Benchmark for Tutton salt Cs2Mg(SO4)2·6H2O

### Density
| source | value | notes |
|---|---|---|
| r2SCAN+U+rVV10 | 2.79 g/cm³ | calculated |
| r²SCAN | 2.7 g/cm³ | calculated |
| lab | 2.676 g/cm³ | 293 K |
| lab | 2.67 g/cm³ | monoclinic Tutton's salt, single crystal |

### Volume
| source | value | notes |
|---|---|---|
| r2SCAN+U+rVV10 | 11.35 Å³/atom | calculated |
| r²SCAN | 11.7 Å³/atom | calculated |
| lab | 11.77 Å³/atom | 293 K, diffraction |